First-principles data

When Pd2Ga3 (P-3m1) is calculated with r2SCAN, the volume is 16 Å³/atom.
When 2H-niobium(IV) selenide is calculated with optB88-vdW, the volume is 23 Å³/atom. Measurements on it find a volume of 21.44 Å³/atom (diffraction).